Computed values

formula  space group  expt.  theory  result
beta-VO(PO₄)  Pnma  -  HSE  theoretical Eg^dir 3.48 eV; density 3.05 g/cm3; energy relative to competing phases -39 meV/atom
marcasite-type FeSe₂  -  -  r²SCAN  theoretical Eg^dir 1.31 eV
KUS₃  P6₃/mmc  -  HSE  theoretical Eg^dir 1.69 eV; theoretical Eg^SOC 1.57 eV
CaTa4O11  P6322  band gap = 4.4 eV (powder), density = 7.58 g/cm³ (directly measured density)  HSE  theoretical Eg^dir 5.23 eV; density 7.61 g/cm3; energy relative to competing phases -18 meV/atom
CdAsP  I2₁2₁2₁  -  HSE  theoretical Eg^dir 1.78 eV
CuZnAuSiTe₄  I4̄  -  HSE  theoretical Eg^dir 0.72 eV
CuBe₂GaTe₄  I4̄2m  -  HSE  theoretical Eg^dir 2.30 eV
Mg₄HfS₆  C2/m  -  HSE  theoretical Eg^dir 3.15 eV
Cs3TaTe4  Pnma  -  HSE  theoretical Eg^dir 2.38 eV
FeV₂O₆  C2/c  -  r²SCANh  theoretical Eg^dir 1.00 eV; density 3.42 g/cm3; energy relative to competing phases 56 meV/atom
ordered BeGe₀.₅Si₀.₅N₂  P4̄m2  -  HSE  theoretical Eg^dir 4.66 eV; theoretical Eg^SOC 4.64 eV; density 4.18 g/cm3; energy relative to competing phases 17 meV/atom
Ag2InIrO4  P-31m  -  HSE  theoretical Eg^dir 1.32 eV; theoretical Eg^SOC 1.01 eV; density 8.74 g/cm3; energy relative to competing phases 68 meV/atom
SrAl₄SnTe₈  C2  -  PBE0  theoretical Eg^dir 3.01 eV; theoretical Eg^SOC 2.49 eV; density 4.83 g/cm3
Na₂AlTaO₅  Cc  -  HSE  theoretical Eg^dir 4.24 eV
CdAs₄  P2₁/c  -  HSE  theoretical Eg^dir 0.42 eV
Ca₂LaTaO₆  P1̄  -  HSE  theoretical Eg^dir 5.80 eV